Simulation summary

MoGeSi (I4mm), neutral vacant Ge site (VGe), cell size N_atoms = 27 by DFT (PBEsol) -> average outward displacement of the defect's nearest neighbors -0.022 Å, largest host-atom relaxation distance 0.184 Å
cubic CdSe(1 1 0) surface (F-43m), thickness t = 6.6 Å by WC -> electron affinity (EA) 4.21 eV [experimental value: CdSe (wurtzite, P63mc): electron affinity = 4.95 eV (300 K)]
CsLaS2 (R-3m) by r2SCAN meta-GGA -> average volume per atom 32.9 Å³/atom
δ-TiH2 by DFT (PBEsol) -> unit cell dimension a 4.375 Å, calculated density 3.957 g/cm³, average nearest-neighbor distance ⟨dNN⟩ 1.894 Å, closest atom–atom distance 1.894 Å [experimental value: a = 4.454 Å (CaF2 type), density = 3.75 g/cm³ (fcc)]
B19 WIr(1 0 0) surface, thickness t = 11.1 Å by r2SCAN meta-GGA -> WF 5.08 eV
B2 ScCu (Pm-3m) by DFT-LDA -> average volume per atom 15.8 Å³/atom [experimental value: volume = 17.26 Å³/atom (diffraction)]
VAuZn2 (P4/mmm) by DFT (PBE) -> mean density of states in a window of roughly ±0.2 eV centred on EF 0.590 states/eV per atom, average Fermi velocity 4.060 10⁵ m/s
ordered HfS1.75Se0.25 (P3m1), S-site Cl (ClS) (site 2 of 3), 1/21 substitution by DFT (PBE) (remark: doubtful: it includes the strain energy of another functional's geometry) -> substitutional energy -0.05 eV
GaBP2 (P3m1) by DFT (PBEsol) -> single-crystal elastic constant C33 310.4 GPa, single-crystal elastic constant C44 66.28 GPa, polycrystalline Poisson's ratio ν (Hill average) 0.206, empirically estimated Vickers hardness 12.33 GPa, polycrystalline longitudinal sound velocity 7.616 km s⁻¹, transverse wave speed cT in a polycrystalline solid 4.636 km s⁻¹
NaScSTe (R3m) by PET-OMAD-S (machine-learned potential) -> Voigt–Reuss–Hill shear modulus 26.47 GPa, VRH Young's modulus 65.90 GPa, single-crystal elastic constant C11 89.50 GPa, single-crystal elastic constant C12 21.85 GPa, single-crystal elastic constant C13 24.41 GPa, single-crystal elastic constant C33 69.00 GPa
cristobalite-type GeO2 (P41212), Ge-site B (BGe), 1/8 substitution by HSE06@PBE -> calculated largest Eg near the Fermi energy 3.492 eV, calculated highest occupied to lowest unoccupied eigenvalue gap 1.361 eV, total spin moment per cell 1 μB, largest local magnetic moment (spin contribution) 0.181 μB [experimental value: undoped GeO2 (amorphous): optical gap = 5.63 eV]
HfAl (P4/mmm), neutral Al vacancy, 32-atom cell, Al-rich by r2SCAN meta-GGA -> E_f 2.76 eV
CuFeOSe(11-20) surface (P3m1), thickness t = 3.5 Å by revPBE (remark: not the ground state) -> magnetic moment 0.93 Bohr magnetons per atom
BN (P-6m2), two-dimensional structure, 1L by HSE06@PBE -> calculated bandgap 5.63 eV [experimental value: BN (P-6m2): optical gap = 6.1 eV (film, 1 layer, 10 K, deep-UV reflectance and photoluminescence)]
NiPS4 (C2/m), two-dimensional structure, 1L by rVV10 -> WF 5.53 eV
In3Sb (Pmm2) by PBE+SOC (remark: doubtful: it includes the strain energy of another functional's geometry) -> enthalpy of formation 0.07 eV/atom
LaPt3Si (Pm), neutral Si vacancy, 30-atom cell by r2SCAN meta-GGA -> average outward displacement of the defect's nearest neighbors -0.103 Å, largest host-atom relaxation distance 0.125 Å
Cd3SSe2(0 0 1) surface (Immm), thickness t = 11.8 Å by DFT (PBEsol) -> surface energy σ 0.54 J/m2
HfSnPtSe6 (P3m1), neutral Hf-on-Pt antisite, 36-atom cell by PBE+D3(BJ) -> average outward displacement of the defect's nearest neighbors 0.150 Å, largest host-atom relaxation distance 0.278 Å
BiSbSTe2, two-dimensional structure by SCAN -> calculated largest Eg near the Fermi energy 0.883 eV, calculated highest occupied to lowest unoccupied eigenvalue gap 0.883 eV
ordered CdS0.2Te0.8 (Cm), Te-site As (AsTe) (site 2 of 4), 1/12 substitution by WC -> calculated highest occupied to lowest unoccupied eigenvalue gap 0.000 eV
4H-NbSe2 (P-6m2), sheet, 5 layers by MS2 -> mean density of states in a window of roughly ±0.2 eV centred on EF 0.838 states/eV per atom
RuCoNiGe6(11-20) surface (P3m1), thickness t = 8.1 Å by DFT (PBE) -> average nearest-neighbor distance ⟨dNN⟩ 2.416 Å, film thickness t from the outermost nuclear positions 6.417 Å, closest atom–atom distance 2.313 Å
A15 Mo3Os (Pm-3n), neutral O interstitial (O_i), cell size N_atoms = 32 by r2SCAN meta-GGA -> largest host-atom relaxation distance 0.226 Å
MgO (R-3m), neutral O self-interstitial (O_i), biaxially strained by -2.4% in the (111) plane, supercell of 32 atoms, magnesium-rich by DFT (PBE) -> E_f 8.38 eV
CdCl2 (R-3m), two-dimensional structure, 3L by PBEsol+D3(BJ) -> calculated minimum direct band gap 3.665 eV [experimental value: bulk CdCl2 (R-3m): band gap = 6.4 eV (single crystal, near-normal-incidence reflectance)]
NaBiS2 (Fdd2), (010) surface, 8.7 Å film by DFT (PBE) -> ionization potential (IP) 4.74 eV
PtNiSi2(0 1 0) surface (Pmc21), thickness t = 17.6 Å by DFT (PBEsol) (remark: doubtful: it includes the strain energy of another functional's geometry) -> surface energy σ 2.45 J/m2
cubic BAs (F-43m) by r2SCAN meta-GGA -> average volume per atom 13.7 Å³/atom [experimental value: volume = 13.63 Å³/atom (diffraction)]
Rb4WSeO6 (P3) by DFT (PBE) (remark: doubtful) -> hole eff. mass (directional harmonic avg.) 1.751 m_e
Hf6CN5(1 0 0) surface (C2/m), thickness t = 13.5 Å by DFT (PBEsol) -> WF 2.28 eV
rutile HfO2(1 0 0) surface (P42/mnm), thickness t = 12.0 Å by TPSS -> ionization potential (IP) 7.67 eV